Simulation summary

According to MACE-MPA-0 (machine-learned potential), KBa2O6I (space group R-3) has a formation energy of -1.92 eV atom⁻¹.
According to PBEsol+DMFT, 2H-NbS2 (space group P63/mmc) (+1% strain applied along the [11-20] axis) has a long-time d-shell moment in the paramagnet (maximum over sites) of 0.245 μB, a largest equal-time local magnetic moment of any d shell of 1.692 μB and a ratio of the quasiparticle effective mass to the band mass of 1.173.
According to DFT-HSE06, Cs2AgRhF6 (space group Fm-3m) has a calculated lowest direct band-gap energy E_dir of 3.776 eV and a median energy of optical excitations of 13.81 eV.
At the DFT (LDA) level, Sc2Pt6B (space group Fm-3m) shows an average DOS within approximately ±0.2 eV of the Fermi level of 0.703 states/eV per atom.
According to EAM (force field), AlMo3 (space group Fm-3m) has a B0 of 172 GPa.
At the DFT-PBEsol level, Ta4IrCu3Al4 (space group Amm2) (at 10 GPa) shows an average DOS within approximately ±0.4 eV of the Fermi level of 0.556 states/eV per atom.
In the lab, unstrained Cu (Fm-3m) shows a band gap of 0 eV (a metal, no gap). At the M11-L level, hcp Cu (space group P63/mmc) (+4.5% biaxial (0001) strain at constant perpendicular cell length) shows a calculated Eg of 0.00 eV.
At the DFT-PBEsol level, Li2MnAlO4 (space group Pmn21) shows a net magnetic moment μ of 0.50 Bohr magnetons per atom.